## AsSb2Te4 (space group R-3m)
r2SCAN+rVV10 results
density of states within about 0.2 eV of the Fermi level: 0.503 states/eV per atom

## SiSn (space group I-4m2, #119)
PBEsol results
density of states within about 0.2 eV of the Fermi level: 0.404 states/eV per atom
mean Fermi velocity: 12.41 10⁵ m/s

## HoSH (space group P-6m2), on the lattice of HoSeH
BEEF-vdW results
density of states within about 0.2 eV of the Fermi level: 1.918 states/eV per atom
mean Fermi velocity: 0.534 10⁵ m/s
spin polarisation near the Fermi level: -88.61 %
largest spin moment on one atom: 3.683 μB

## γ′-tetracobalt nitride
PBEsol results
density of states within about 0.2 eV of the Fermi level: 1.348 states/eV per atom
spin polarisation near the Fermi level: -78.79 %
largest spin moment on one atom: 1.899 μB
magnetocrystalline anisotropy (positive for an easy axis): 0.000 meV/atom
magnetocrystalline anisotropy per volume (positive for an easy axis): 0.000 MJ/m³
orbital moment of the most magnetic element: 0.064 μB
experiment: Co4N (Pm-3m): ordered moment = 1.43 μB (film, for Co, 300 K, XMCD)

## intermetallic Sc2IrAgAl4 (space group Amm2, #38)
mBEEF results
density of states within about 0.2 eV of the Fermi level: 0.411 states/eV per atom

## SrAuO2 (strontium gold oxide) (space group Cmmm, #65)
MS2 results
density of states within about 0.2 eV of the Fermi level: 0.065 states/eV per atom

## intermetallic MgY2 (space group I4/mmm, #139)
r2SCAN+SOC results
density of states within about 0.2 eV of the Fermi level: 1.313 states/eV per atom
mean Fermi velocity: 2.103 10⁵ m/s

## intermetallic CoNi3Cu4 (space group P-4m2, #115)
r2SCAN results
density of states within about 0.2 eV of the Fermi level: 0.872 states/eV per atom
spin polarisation near the Fermi level: -59.80 %
largest spin moment on one atom: 1.952 μB
orbital moment of the most magnetic element: 0.080 μB